formula  symmetry  system  theory  remark  result  experimental value
H6Cu3ZnO6Cl2  No. 164  -  HISS  -  computed maximum gap around the Fermi energy 4.914 eV; computed energy gap between occupied and unoccupied states 4.914 eV; maximum local spin moment 0.797 μ_B  -
Ba2VN3  No. 63  neutral Ba vacancy, 36-atom supercell  DD-RSH-CAM  doubtful  computed maximum gap around the Fermi energy 1.146 eV; computed energy gap between occupied and unoccupied states 1.146 eV  -
Sn3PtS6Te2  Cm  Ga substituting for Sn (next to 4 S and 2 Te), 1 in 12  DFT-HSE06  -  computed maximum gap around the Fermi energy 0.342 eV; computed energy gap between occupied and unoccupied states 0.000 eV  -
ScZnRhO4  Imma  -  DFT (LDA)  -  computed maximum gap around the Fermi energy 0.568 eV; computed energy gap between occupied and unoccupied states 0.568 eV  -
Sc2GaAl2N5  No. 44  neutral Ga vacancy, 50-atom supercell  DFT-HSE06  -  computed maximum gap around the Fermi energy 0.940 eV; computed energy gap between occupied and unoccupied states 0.794 eV; net spin magnetization integrated over the cell 3 μ_B; maximum local spin moment 0.658 μ_B  -
HgZn2SSe2  No. 8  -  DFT-PBEsol  -  computed maximum gap around the Fermi energy 0.415 eV; computed energy gap between occupied and unoccupied states 0.415 eV  -
GeSi6  No. 141  Ga-on-Si substitution (site 1 of 3), 1.67% Ga-doped  rMS-RPBEl  -  computed maximum gap around the Fermi energy 0.691 eV; computed energy gap between occupied and unoccupied states 0.000 eV  -
HfS3  No. 11  -  DSH  -  computed maximum gap around the Fermi energy 2.280 eV; computed energy gap between occupied and unoccupied states 2.280 eV  band gap = 1.95 eV
ZrS2  No. 12  neutral S vacancy (site 2 of 3), 36-atom supercell  DFT-HSE06  doubtful: the moment doesn't fit the electron count, so bands are partly filled on this k-mesh  computed maximum gap around the Fermi energy 1.563 eV; computed energy gap between occupied and unoccupied states 0.000 eV; net spin magnetization integrated over the cell 1 μ_B; maximum local spin moment 0.193 μ_B  undoped ZrS2 (P-3m1): band gap = 1.78 eV (single crystal, optical absorption)
Sr2Zr3O8  No. 12  -  DFT-HSE06  -  computed maximum gap around the Fermi energy 5.453 eV; computed energy gap between occupied and unoccupied states 5.453 eV  -
W2S3Te  -  V substituting for W (next to 5 S and 1 Te) in a sheet, 1 in 12  DFT-r2SCAN  -  computed maximum gap around the Fermi energy 0.930 eV; computed energy gap between occupied and unoccupied states 0.170 eV  -
Ag3VSe4  No. 31  -  DD-RSH-CAM  -  computed maximum gap around the Fermi energy 1.287 eV; computed energy gap between occupied and unoccupied states 1.287 eV  -